crystal & space group & system & theory & remark & electron band mass [m_0] & observed \\
\hline
cubic Li3Sb & - & -1.6% uniaxial deformation along [110] & DFT (PBEsol) & doubtful: the result may have an error that comes from the set-up or the analysis & 0.37 & - \\
cubic perovskite CsHgF3 & Pm-3m & at 10 gigapascals & DFT (PBEsol) & - & 0.32 & - \\
lithium nitride (LiN3) & R-3m & - & r2SCAN meta-GGA & - & 1.57 & - \\
Al1 B2 N2 P1 & I-4m2 & - & r2SCAN meta-GGA & - & 0.35 & - \\
HfSiC2 & P3m1 & +3% uniaxial strain along [1-100], other dimensions held & DFT (PBEsol) & - & 0.36 & - \\
CdMg2N2 & P-3m1 & - & DFT (PBEsol) & - & 0.10 & - \\
2H-SnS2 & - & (0001) biaxial strain, ε∥ = +1.5%, ε⊥ = 0 & r2SCAN+rVV10 & - & 0.44 & - \\
T2-MgAl2C2 & P-3m1 & - & DFT (PBEsol) & - & 0.35 & - \\
O4 Si1 Sn1 & I-4 & in the GeSiO4 lattice & r2SCAN meta-GGA & - & 0.53 & - \\
β-NaN3 & - & - & DFT-LDA & - & 1.36 & - \\
2H-AgAlO2 & - & - & r2SCAN meta-GGA & - & 0.52 & - \\
ZnTe & F-43m & at 0.5 GPa & LAK & - & 0.11 & ZnTe (F-43m) at ambient pressure: electron mass = 0.13 m_e \\
zinc-blende ZnSe & F-43m & at 0.5 GPa & DFT (PBEsol) & - & 0.09 & ZnSe (zincblende, F-43m) at ambient pressure: electron mass = 0.14 m_e \\
magnesium zinc sulfide (MgZn2S3) & P3m1 & - & DFT (PBEsol) & - & 0.19 & - \\
C1 Li2 N2 & I4/mmm & +2% [001] uniaxial strain, lateral dimensions fixed & DFT (PBEsol) & - & 0.72 & - \\
GaAl2PAs2 & P3m1 & - & DFT (PBEsol) & - & 0.33 & - \\